Computed values

Within DFT (PBEsol), the (001) Ge5 Si1 Ta3 surface in No. 5 (film 13.5 angstroms in thickness) (remark: doubtful: it includes the strain energy of another functional's geometry) is found to have a γ_surf of 1.95 J/m2.
Pb substituting for Ga in zinc-blende GaP in F-43m (1 in 16) was studied in DFT (PBE), where its net μ_spin per cell equals 0.921 μ_B and its maximum local spin moment equals 0.103 μ_B.
Within DFT-LDA, the (11-20) surface of AlYO3 in P3m1 (9.9 Å film) is found to have an IP of 5.03 eV.
the (111) AuCu3-type LuGa3 surface (film 4.8 angstroms in thickness) was studied in PET-MAD-S 1.6 (machine-learned potential), where its γ_surf equals 1.08 J/m2.
An ultrathin sheet of beta-InSe (1L nanosheet) was studied in PBE+D3(BJ), where its avg. NN distance r_NN equals 2.656 Å, its distance between the outermost atomic planes equals 5.384 Å and its unit-cell parameter a equals 4.013 Å.
Within DFT (PBE), the (111) Ba2 Si1 surface in No. 225 (film 13.9 angstroms in thickness) (remark: doubtful: it includes the strain energy of another functional's geometry) is found to have a γ_surf of 0.32 J/m2.
An ultrathin sheet of CdI2-type MgI2 in No. 164 (3L) was studied in MACE-MPA-0+D3(BJ) (machine-learned potential), where its cleavage energy equals 0.22 J/m2.
O4 Sc1 Ta1 in No. 119 was studied in DFT (PBEsol) (remark: doubtful), where its harmonic average of the effective mass of holes over crystal directions equals 1.740 mₑ.
Within DFT (PBEsol), P2 Zr1 in No. 62 is found to have a unit-cell parameter a of 6.418 Å, a b of 3.476 Å, a lattice constant c of 8.723 Å, a crystal density of 5.228 g/cc, an avg. NN distance r_NN of 2.579 Å and a shortest nearest-neighbor distance of 2.365 Å. As measured, it has a = 6.505, b = 3.517, c = 8.757 Å (diffraction, on the paper's own axes) and a density of 5.098 g/cm³ (X-ray).
the (100) Al1 N6 Sc5 surface in No. 12 (film 14.2 angstroms in thickness) was studied in DFT (PBE), where its conduction band minimum below the vacuum level equals 2.96 eV.
Within SCAN, the (0001) surface of dhcp Al in P63/mmc (11.8 Å film) is found to have a work function Φ of 4.06 eV. As measured, Al (phase not stated) has a work function of 4.28 eV (polycrystal or average over low-index faces).
Within DFT-LDA, L10 NiCu in No. 123 is found to have a near-Fermi-level density of states (DOS, window half-width ≈ 0.2 eV) of 1.440 states/eV per atom and a mean Fermi velocity ⟨v_F⟩ of 2.488 10⁵ m/s.
Pb1 S1 in No. 186 was studied in PW91 (remark: doubtful: it includes the strain energy of another functional's geometry), where its E_f equals -0.52 eV per atom. In experiments on Pb1 S1 (Fm-3m), the formation enthalpy is -100.4 kJ/mol (298 K).
The neutral Al vacancy (site 2 of 2) in Al2 As5 B2 Ga1 in No. 44 (50-atom simulation cell, with respect to the elemental phases) was studied in DFT (PBEsol), where its E_form equals 1.91 eV.
Within r2SCAN meta-GGA, the (110) surface of LiBeIrCu in F-43m (3.9 Å film) is found to have a work function Φ of 3.82 eV.
A W-on-Zr substitution in Al1 Zr1 in No. 187 (on 1 of 18 sublattice sites) was studied in DFT (PBE), where its near-Fermi-level density of states (DOS, window half-width ≈ 0.4 eV) equals 0.976 states/eV per atom.
Within DFT (PBEsol), the (100) surface of AuCuAl4 in I422 (9.2 Å film) is found to have a γ_surf of 1.29 J/m2.
Within WC, Ag substituting for Zn in Mg3ZnS4 in Pm-3m (1 in 4) is found to have a substitution energy of 1.36 eV.
Co4NiPt2Cu5 in Pmm2 was studied in r2SCAN meta-GGA, where its near-Fermi-level density of states (DOS, window half-width ≈ 0.4 eV) equals 0.750 states/eV per atom, its spin polarization around the Fermi energy equals -56.36 % and its maximum local spin moment equals 2.059 μ_B.
Within r2SCAN meta-GGA, Pb1 Sc1 Y1 in No. 139 is found to have a near-Fermi-level density of states (DOS, window half-width ≈ 0.2 eV) of 1.177 states/eV per atom.
Within PET-OMat-S (machine-learned potential), the (110) In1 N3 Sc2 surface in No. 139 (film 4.6 angstroms in thickness) is found to have a γ_surf of 0.91 J/m2.
Within DFT (PBE), Hf1 O4 W1 in No. 31 is found to have a mean atomic volume of 12.2 Å3/atom.
PdAg2 in Immm was studied in AM05 (remark: doubtful: it includes the strain energy of another functional's geometry), where its E_f equals -0.02 eV per atom.
Within r2SCAN meta-GGA, Se substituting for Sb in LiSrSb in Pnma (1 in 8) is found to have a unit-cell parameter a of 8.003 Å, a b of 4.803 Å, a lattice constant c of 8.467 Å, an average bond length at the dopant site (10 nearest neighbors) of 3.284 Å and a relative change in mean atomic volume of -1.771 %.
the (11-20) Al1 As1 Ga3 P3 surface in No. 160 (film 7.8 angstroms in thickness) was studied in DFT (PBEsol), where its γ_surf equals 0.82 J/m2.
Within DFT (PBE), Cs1 H4 Rb3 in No. 221 is found to have an effective mass of electrons of 0.48 mₑ.
The neutral Ge vacancy in Ge1 O4 Ti1 in No. 113 (24-atom simulation cell, with respect to the elemental phases) was studied in DFT (PBE), where its E_form equals 9.87 eV.
Within HSEsol, the (11-20) Cd1 Hg1 Se2 surface in No. 156 (film 8.8 angstroms in thickness) is found to have a computed minimum direct band gap of 1.768 eV.
A Ga-on-Ge substitution in Ge1 Si7 in No. 8 (on 1 of 4 sublattice sites) was studied in r2SCAN meta-GGA, where its computed largest spacing between adjacent energy levels near the Fermi level equals 0.360 eV and its computed HOMO-LUMO gap equals 0.000 eV.
Cl2 I1 Li3 in No. 139 was studied in MACE-MPA-0 (machine-learned potential), where its E_f equals -1.66 eV per atom.
An ultrathin sheet of Mo3 S3 Se7 W2 in No. 8 (1L nanosheet) was studied in r2SCANh, where its computed minimum direct band gap equals 2.105 eV.
Within DFT-LDA, an ultrathin sheet of Br1 Cr1 S1 in No. 59 (2L) is found to have a maximum local spin moment of 3.138 μ_B.